When double perovskite Ba₂MgWO₆ is calculated with vdW-DF2 (remark: without LO-TO splitting), the highest zone-center phonon is 742 cm⁻¹. In the lab, Ba2MgWO6 (Fm-3m) shows a highest zone-centre phonon of 812 cm⁻¹ (powder, Raman).